Simulation summary

According to PBEsol, USb2 [P4/nmm] has an a-axis length of 4.254 Å, a c-axis lattice parameter of 8.509 Å, a volumetric mass density of 10.39 g/cc and an average nearest-neighbor distance of 3.050 Å. In the lab, it shows a = 4.29, c = 8.76 Å (tetragonal anti-Cu2Sb type, 300 K, powder X-ray diffraction) and a density of 10.04 g/cm³ (tetragonal).
At the HSEsol level, γ-SeO2 [Pmc21] (-1% biaxial strain in the (001) plane) shows a calculated direct band gap of 5.315 eV.
At the MACE-MPA-0 (machine-learned potential) level, PuPt [Pm-3m, No. 221] shows a volume per atom of 21.8 Å3/atom.
At the DD-r2SCANH level, TlLi2BiCl6 [R-3, No. 148] shows a calculated band gap of 5.37 eV.